Q: What does TASK give for the (010) surface of SrLaO4 [Cm] (8.1 Å film)?
A: The work function φ is 4.13 eV.

Task: estimate the r2SCAN+D3(BJ) result for the (11-20) surface plane of HgS2SeZn2 [No. 160] (thickness t = 5.9 Å).
Answer: E_surf 0.44 J m-2

Q: What does HISS give for the (110) surface of Ti4RhAg [P4/mmm] (8.5 Å film)?
A: The calculated bandgap energy is 0.00 eV.

Q: What does DFT-LDA give for the (110) surface of Nb2WMo [Fm-3m] (4.5 Å film)?
A: The work function φ is 4.30 eV.

Q: What does r²SCAN give for thallium(I) chloride [No. 225]?
A: The calculated bandgap energy is 2.72 eV.
In the lab, TlCl (Pm-3m) shows a band gap of 3.2 eV (single crystal, luminescence excitation spectra).

Q: What does MACE-MPA-0 (machine-learned potential) give for intermetallic Ta2W5 [No. 166]?
A: The frequency of the lowest Γ-point optical mode (negative values denote imaginary frequencies) is 130.2 1/cm.

Q: What does r2SCAN+rVV10 give for a neutral S vacancy (site 6 of 9) in TaW4S9Te [R3m] (45-atom cell, from the pure elements)?
A: The defect formation enthalpy ΔHf is 3.17 eV.

Q: What does GGA-PBEsol give for Se substituting for Te (SeTe) in Sc4CuTe (scandium copper telluride) [No. 11] (substituted fraction x = 1/4)?
A: The DOS near EF (about ±0.4 eV) is 1.105 states/eV per atom.

Q: What does r2SCAN+rVV10 give for neutral antisite Ru on the Nb sublattice (RuNb) in intermetallic NbMnRu2 [No. 123] (32-atom simulation cell)?
A: The DOS near EF (about ±0.4 eV) is 0.614 states/eV per atom, the spin polarization near EF is 52.32 %, the M_tot per cell is 34.48 μ_B and the maximum spin magnetic moment on a single atom is 3.759 μ_B.

Q: What does PET-OMat-S (machine-learned potential) give for Pb4Se3Te [No. 69]?
A: The formation energy from the elements is -0.52 eV per atom.

Q: What does r²SCAN give for Bi substituting for Ti (BiTi) in C54 titanium disilicide [No. 70] (substituted fraction x = 1/12)?
A: The substitution energy E_sub is 6.29 eV.

Q: What does HSE give for neutral antisite Sn on the Se sublattice (SnSe) (2-fold site) in a sheet of SSe3Sn3 (28-atom simulation cell) (remark: doubtful)?
A: The ionization energy is 4.73 eV.

Task: estimate the r²SCAN result for the (10-10) surface plane of Fe2Ge (iron germanide) [No. 189] (thickness t = 22.8 Å).
Answer: E_surf 1.56 J m-2

Task: estimate the GW (G₀W₀@r2SCAN) result for a sheet of Ag2I6Te [No. 162] (1-layer slab).
Answer: calculated direct band gap 3.442 eV

Q: What does r²SCAN give for intermetallic Y4ScAg5 [No. 123]?
A: The cell volume per atom is 23.0 Å³/atom.

Task: estimate the r²SCAN result for the (001) surface plane of indium [No. 213] (thickness t = 4.0 Å).
Answer: DOS near EF (about ±0.2 eV) 0.341 states/eV per atom